triclinic In₄P₃Cl₃ (P1̄, #2), (001) plane strained biaxially by -1% by PBE+D3(BJ) => DOS within ~0.2 eV of EF 0.340 states/eV per atom, strain-induced change in total energy 1.119 meV per atom, average of the two in-plane principal stresses (tension taken as positive) -0.720 GPa
CdAl2SnO6 (P-6m2), at 9 GPa by r2SCAN meta-GGA => volume 11.5 Å^3/atom
reidite (ZrSiO₄) (I4₁/a, #88) by HSE06@PBE => theoretical E_gap 6.29 eV [measured: ZrSiO4 (I41/amd): band gap = 7.1 eV (estimate from synchrotron-excited luminescence spectra)]
orthorhombic ordered Zr₀.₅Ti₀.₅Si₀.₅Ge₀.₅ (Pmm2, #25) by DFT-LDA => ΔHf -0.62 eV atom⁻¹
orthorhombic Sn₈CuAu (C222, #21) by optB88-vdW => ΔHf -0.03 eV atom⁻¹
hexagonal TaCo₆GeSi (P6̄, #174) by DFT (PBEsol) (remark: doubtful) => spin polarisation near the Fermi level -38.52 %
GeC3Si6 (Cm), +1% biaxial strain in the (001) plane by DFT (PBE) => DOS within ~0.2 eV of EF 0.108 states/eV per atom
Ta3NbN4 (Pmm2) by SCAN => DOS within ~0.2 eV of EF 0.035 states/eV per atom
rhombohedral NiCo₃Si₄ (R3, #146) by r2SCAN meta-GGA => DOS within ~0.2 eV of EF 0.379 states/eV per atom
orthorhombic ordered Zr₀.₂₅Ti₀.₇₅O₂ (C222, #21), (010) plane strained biaxially by +0.8% by DFT (PBE) => me* 0.68 m₀
cubic Na₂O (Pn3̄m, #224) by r2SCAN meta-GGA => volume 20.7 Å^3/atom [measured: Na2O (Fm-3m): volume = 14.25 Å³/atom (diffraction)]
Sn₂PtS₆, freestanding sheet by HSE06 hybrid DFT => theoretical E_gap 2.42 eV
Bi₃GaIn₂S₉, freestanding sheet by HSEsol (remark: doubtful) => VBM depth below vacuum 6.59 eV
FeAl (Pm-3m) by DFT (PBEsol) => compression modulus 191 GPa [measured: bulk modulus = 138 GPa (298 K, isothermal)]
orthorhombic PtSb₄ (Ccce, #68), in the PtPb₄ lattice by DFT-LDA => average nearest-neighbor distance 2.849 Å, average distance from the Sb site to its 2 nearest neighbors 2.870 Å
trigonal FeMnTe₂ (P3̄m1, #164), (0001) plane strained biaxially by -0.5% by r2SCAN+rVV10 => DOS within ~0.2 eV of EF 0.312 states/eV per atom, spin polarisation near the Fermi level 72.57 %, largest single-site spin moment (m_max) 3.878 μ_B
cubic SrI₂ (Fm3̄m, #225) by r2SCAN meta-GGA => volume 43.4 Å^3/atom [measured: SrI2 (Pbca): volume = 41.18 Å³/atom (diffraction)]
tetragonal ordered BaZr₀.₅Ti₀.₅O₃ (P4/mmm, #123), at a pressure of 4 GPa by DFT (PBE) => ΔV/V -2.405 %
monoclinic Si₂CO₆ (C2, #5), -1% [010] uniaxial strain by HSE06@PBE => theoretical lowest direct band-gap energy E_dir 8.282 eV
NbVC (P3m1) by MACE-MPA-0 (machine-learned potential) (remark: without LO-TO splitting) => highest-frequency Γ mode without LO–TO splitting 516 cm^-1
orthorhombic TlCu₂LaBa₂O₇ (Pmm2, #25), -0.5% [001] uniaxial strain by r2SCAN meta-GGA => d_max from Ba to its first coordination shell 2.924 Å, mean lateral strain ε_lat 0.155 %
orthorhombic AuCoFe (Pmm2, #25) by SevenNet-l3i5 (machine-learned potential) (remark: without LO-TO splitting) => highest-frequency Γ mode without LO–TO splitting 275 cm^-1
tetragonal ordered Hf₀.₂₅Zr₀.₂₅Ti₀.₅O₂ (P4̄m2, #115) by MACE-MPA-0 (machine-learned potential) => ΔHf -3.27 eV atom⁻¹
rhombohedral Tl₃SbS₃ (R3m, #160), +2.25% [112̄0] uniaxial strain by SevenNet-0 (machine-learned potential) => volume 30.4 Å^3/atom